Calculated properties

Compound	Symmetry	Case	experiment	Theory	Remark	Net moment [μB per atom]
Ca2ZrRuO6	P4/mmm	-	-	r²SCAN+rVV10	-	0.21
Li2FeNiO4	I-4m2	biaxially strained by -0.8% in the (110) plane	-	vdW-DF-cx	-	0.41
KNaMn4O9	C2/m	-	-	PBE+U	-	0.80
CoAg2Al3	P3m1	-3% uniaxial strain along [1-100]	-	DFT (PBE)	-	0.09
GdAgPb	P63/mmc	in the unit cell of GdCuPb	-	DFT (PBEsol)	-	2.36
Fe2CoNi	P4mm	-	-	revTPSS	-	1.97
FeCoB2	P21/m	+3.6% [100]/[010] shear strain	-	DFT (PBEsol)	-	0.25
YCo2	Fd-3m	in the unit cell of ZrCo2	unstrained YCo2 (amorphous): saturation moment per atom 1.07 μB (approximate, moment per Co atom)	DFT (PBEsol)	doubtful	0.00
Ti3Co3GeSi2	P-6	-	-	r2SCAN meta-GGA	-	0.12
Ni4SiPd3	Pm	spins ferromagnetic	-	r2SCAN meta-GGA	-	0.28
CoNi2WO6	R3	-	-	AM05+U	-	0.30
L10 CoPt	P4/mmm	spins ferromagnetic	CoPt (P4/mmm): net moment 1.2 μB/atom	rSCAN	-	1.21
Ba2TaRuO6	P4/mmm	-3% strain along the [100] axis, no transverse cell relaxation	-	DFT (PBEsol)	-	0.04
half-Heusler MnCoTe	-	-	-	revPBE	-	1.33
CoAgAl2	P4/mmm	+2% uniaxial deformation along [001]	-	DFT (PBEsol)	-	0.12
MoFe2Al	Fm-3m	-	-	revPBE	-	0.21